orthorhombic KFe2S3 in Cmcm; DFT-r2SCAN; volume per atom 23.0 Å³/atom [expt.: volume 22.56 Å³/atom (diffraction)]
cubic Mn3IrSi in P213, non-spin-polarized; DFT-PBE; volume per atom 12.1 Å³/atom
tetragonal VAu4 in I4/m; DFT-PBE; volume per atom 17.2 Å³/atom
KTiF4 in Cmcm; DFT-r2SCAN; volume per atom 15.7 Å³/atom
RbTaO3 in R3m; r2SCANh; volume per atom 13.2 Å³/atom [expt.: RbTaO3 (C2/m): volume 16.53 Å³/atom (diffraction)]
hexagonal DyPtSi in P63/mmc; DFT-PBE; volume per atom 20.1 Å³/atom [expt.: DyPtSi (Pnma): volume 18.26 Å³/atom (diffraction)]
LiZn4As3 in R-3m; DFT-PBE; volume per atom 19.6 Å³/atom
cubic calcium metagermanate perovskite in Pm-3m; r2SCAN+rVV10; volume per atom 10.3 Å³/atom [expt.: CaGeO3 (Pnma): volume 10.32 Å³/atom (diffraction)]
orthorhombic CaIrIn in Pnma; DFT-r2SCAN; volume per atom 21.8 Å³/atom
cubic Li2AuGa in F-43m; DFT-r2SCAN; volume per atom 14.7 Å³/atom [expt.: volume 14.81 Å³/atom (diffraction)]
rhombohedral LiBaP3O9 in R3; DFT-r2SCAN; volume per atom 14.8 Å³/atom
triclinic C3HN2Br2 in P-1, non-spin-polarized; r2SCAN+D4; volume per atom 18.0 Å³/atom